Computed values

Crystal; Symmetry; System; Functional; Remark; Result; experiment
Sr6SiGeO2; Imm2; -; DFT-HSE06; -; calculated smallest direct gap 0.612 eV; -
AcLaS4Tl2; P2/m; -; optB86b-vdW; -; hole mass (harmonic mean over directions) 0.429 m_e; -
Al2BaNi2; C2/m; -; PBEsol+DMFT; -; "largest lasting moment of a d shell in the paramagnet 0.048 μB; largest instantaneous moment of a d shell 0.928 μB; mass enhancement of the quasiparticles 1.135"; -
GeHfRu4Zn2; P4/mmm; -; DFT-r2SCAN; -; resistivity at 300 K 22.3 μΩ cm; -
Al2Ir3Mn3Ta3Tl; Imm2; -2.25% biaxial strain in the (001) plane; PET-OMat-S (machine-learned potential); -; "energy relative to the unstrained cell 16.77 meV/atom; mean in-plane stress, positive in tension -7.790 GPa"; -
La3OSn; Imm2; -; DFT-r2SCAN; -; density of states within about 0.2 eV of the Fermi level 0.797 states/eV per atom; -
In2P4SiZn; I-42m; -; DFT-r2SCAN; -; lowest optical phonon at the zone centre (negative if imaginary) 86.38 cm⁻¹; -
silver(III) oxide (Ag2O3); Fdd2; -3% biaxial strain in the (100) plane; DFT-r2SCAN; without LO-TO splitting; highest zone-center phonon 609 cm-1; -
Ag2BeBrI3; Cm; -; DFT-r2SCAN; -; volume 34.1 Å³/atom; -
AgCs2LiO4Th; Cm; -; MACE-MPA-0 (machine-learned potential); -; "shear modulus (Hill average) 14.82 GPa; Young's modulus (Hill average) 39.17 GPa; Poisson's ratio (Hill average) 0.322; longitudinal speed of sound in a polycrystal 3.029 km/s; transverse speed of sound in a polycrystal 1.552 km/s; elastic Debye temperature 189.8 K"; -
AlF4Ga3Se4; P3m1; -; rVV10; -; "density 3.963 g/cm³; mean distance to the nearest neighbour 2.001 Å; lattice constant a 7.729 Å; lattice constant c 5.087 Å; mean distance from the Se site to its 3 nearest neighbours 2.464 Å"; -
YHSeS; Pm; -; vdW-DF3-opt1; -; formation energy -1.34 eV/atom; -
Fe6Al3VSi2; Cmmm; +0.8% uniaxial strain along [001]; PET-OMat-S (machine-learned potential); -; "energy relative to the unstrained cell 0.618 meV/atom; uniaxial stress, positive in tension 2.225 GPa"; -
AlBiGaP; Pmm2; -; DFT-r2SCAN; -; "lowest optical phonon at the zone centre (negative if imaginary) 64.82 cm⁻¹; mean lattice thermal conductivity at 300 K 16.95 W/(m K); mean lattice thermal conductivity at 300 K with a single isotope of each element 17.07 W/(m K)"; -
TaMoRu3Co3; P4mm; -; rSCAN; -; density of states within about 0.2 eV of the Fermi level 0.782 states/eV per atom; -
β-PtO2; Pnnm; -4.5% uniaxial strain along [001], other dimensions held; GLLB-SC; -; calculated band gap 1.62 eV; PtO2 (P-3m1): band gap = 1.8 eV (nanostructure, quoted from Jin et al.)
SrB2PtO6; R-3; +3% biaxial strain in the (11-20) plane; PET-MAD-S 1.6 (machine-learned potential); -; "energy relative to the unstrained cell 12.22 meV/atom; mean in-plane stress, positive in tension 5.473 GPa"; -
NiTa3W2; P4/mmm; -; SevenNet-l3i5 (machine-learned potential); without LO-TO splitting; highest zone-center phonon 184 cm-1; -
Cd4SeTe4Zn; I-4m2; -1.5% biaxial strain in the (001) plane; Stillinger-Weber (force field); -; "energy relative to the unstrained cell 3.211 meV/atom; mean in-plane stress, positive in tension -1.092 GPa"; -
GaPt2Ti3; P4/mmm; -; DFT-PBEsol; -; calculated band gap 0.00 eV; -
C2GaKO6; R-3; -; DFT (LDA); -; volume 11.4 Å³/atom; -
AlNb2Ru3; Cmmm; -; DFT-HSE06; -; volume 14.7 Å³/atom; -
barium trisulfide (BaS3); P-421m; -; DFT-PBEsol; -; "density 4.099 g/cm³; mean distance to the nearest neighbour 2.357 Å; lattice constant a 6.793 Å; lattice constant c 4.099 Å; mean distance from the S site to its first shell of neighbours 2.082 Å"; density = 3.94 g/cm³ (single crystal, X-ray density, X-ray diffraction), a = 6.871, c = 4.168 Å (single crystal, X-ray diffraction)
Ca2In4S5O3; Cm; -; SOGGA; doubtful: it includes the strain energy of another functional's geometry; energy of mixing from CaIn2O4 and CaIn2S4 in the Fd-3m structure 42.60 meV/atom; -